DFT results

With TM, we obtain for 4H-Ag [P63/mmc] (+2.4% uniaxial strain along [11-20]) a volume per atom of 16.9 Å^3/atom. As measured, unstrained Ag (P63/mmc) has a volume of 18.04 Å³/atom (diffraction). Calculations on BaAgSn [P-6m2] with DFT-r2SCAN yield a volume per atom of 31.6 Å^3/atom. With SCAN+rVV10, we obtain for indium tantalate [Cmmm] (+1.5% biaxial strain in the (001) plane) a ΔE vs. the undeformed cell of 5.015 meV/atom and a half-trace of the in-plane stress tensor (compression negative) of 4.954 GPa. With PET-OMAD-S (machine-learned potential), we obtain for AuSb2 [Pnnm] a lowest q = 0 optical phonon frequency ν_opt (minus sign if imaginary) of 37.20 1/cm. With WC, we obtain for TiRu3 [Pm-3m] a lowest q = 0 optical phonon frequency ν_opt (minus sign if imaginary) of 145.3 1/cm. With DFT-PBEsol, we obtain for Ru5RhAl6 [P4/mmm] a B0 of 219 GPa. With DFT-PBEsol, we obtain for NbRu3 [P63/mmc] (on the lattice of VRu3) a lowest q = 0 optical phonon frequency ν_opt (minus sign if imaginary) of 75.97 1/cm. With LAK, we obtain for Y2AuCu [Amm2] (remark: doubtful: it includes the strain energy of another functional's geometry) an enthalpy of formation of -0.55 eV atom⁻¹. With PET-OMat-S (machine-learned potential), we obtain for Ba2MnCo3Sb4 [C222] an enthalpy of formation of -0.34 eV atom⁻¹. With evGW0@PBEsol, we obtain for barium selenide [P6_3/mmc] a calculated smallest direct gap of 3.252 eV. Experiment gives BaSe (phase not stated) a smallest direct gap of 3.66 eV (2 K, at X). With DFT-r2SCAN, we obtain for Ni3Cu [I4/mmm] a lowest q = 0 optical phonon frequency ν_opt (minus sign if imaginary) of 204.4 1/cm. Calculations on RbMgH2F [P4/mmm] with r2SCAN+D4 yield a static relative permittivity of 7.9.